With DFT-PBE, we obtain for Fe₃Ta₃S₈ [R3̄m] a calculated energy band gap of 0.0 eV.
With HSE06@PBE, we obtain for ZrGeO₄ [P4̄m2] (P = 12 GPa) a calculated energy band gap of 2.8 eV.
Calculations on HgF [I4/mmm] with HSE06@PBE yield a calculated energy band gap of 1.6 eV.
Experimentally, unstrained Si (phase not stated) has a band gap of 1.17 eV (minimum gap). With SCC-DFTB (tight binding), we obtain for R8 Si [R-3] (+1% biaxial strain in the (0001) plane) a calculated energy band gap of 0.7 eV.
Calculations on MoAg6 [Fm-3m] (-1% uniaxial strain along [111]) with DFT-PBEsol yield a calculated energy band gap of 0.0 eV.
Calculations on ordered WSe₀.₅Te₁.₅ [P3m1] with hybrid DFT (HSE06) yield a calculated energy band gap of 1.1 eV.
With PBE0, we obtain for RbBF4 [P4/mbm] a calculated energy band gap of 9.0 eV.
Calculations on In₂GeS [R3m] with HSE03 yield a calculated energy band gap of 0.0 eV.
In experiments on In0.5Ga0.5N (alloy, wurtzite, P63mc), the band gap is 1.75 eV (film, 295 K, optical absorption). Calculations on ordered In₀.₅Ga₀.₅N [P3m1] with GW (G₀W₀@LDA) yield a calculated energy band gap of 0.8 eV.
With DFT-PBEsol, we obtain for B6O [R-3m] (-1.6% uniaxial strain along [1-100]) a calculated energy band gap of 1.8 eV.
Calculations on Na₂H₂OTe [Pm] with HSE06@PBE yield a calculated energy band gap of 2.3 eV.
Calculations on Ti₂ZrHfSe₈ [Cmm2] with DFT-PBE yield a calculated energy band gap of 0.0 eV.
Calculations on Nb₂Ti₂HfN₅ [R3̄m] with DFT-PBEsol yield a calculated energy band gap of 0.0 eV.
Experiment gives Mn3Ge (phase not stated) a band gap of 0 eV (a metal, no gap). With DFT-PBEsol, we obtain for cubic Heusler Mn₃Ge [Fm3̄m] (remark: doubtful) a calculated energy band gap of 0.0 eV.
With DFT-PBEsol, we obtain for ZnHg₂Cd₂Se₅ [Imm2] a calculated energy band gap of 0.0 eV.
With DFT (LDA), we obtain for Sn₅ZnSe₆ [Cmm2] a calculated energy band gap of 0.0 eV.
Calculations on Hf2NbO6 [P-3m1] (+3% biaxial strain in the (0001) plane, other dimensions held) with DFT-PBEsol yield a calculated energy band gap of 0.0 eV.
With B3LYP, we obtain for ordered Sc₀.₅Al₀.₅N [C2/m] a calculated energy band gap of 2.4 eV.
With HSE06@PBE, we obtain for AlGa₂InO₆ [R3] (uniaxially strained by -0.5% along [11̄00]) a calculated energy band gap of 4.3 eV.
With DFT (r2SCAN), we obtain for CsAlSiO4 [Pna21] a calculated energy band gap of 5.5 eV.
Calculations on TaAlAs₂I₂ [Pm] (P = 1 GPa) with DFT-PBE yield a calculated energy band gap of 0.3 eV.
Calculations on GaAsP₂Te₆ [P2₁] with HSE06@PBE (remark: doubtful: the step to a band edge, which was taken from another method's bands, may not hold here) yield a calculated energy band gap of 0.5 eV.
With hybrid DFT (HSE06), we obtain for La2CH2 [I-4m2] (at 2 GPa) a calculated energy band gap of 0.0 eV.
Calculations on Zn₂MnLa [P4/mmm] ((001) plane strained biaxially by -0.75%) with DFT-PBE yield a calculated energy band gap of 0.0 eV.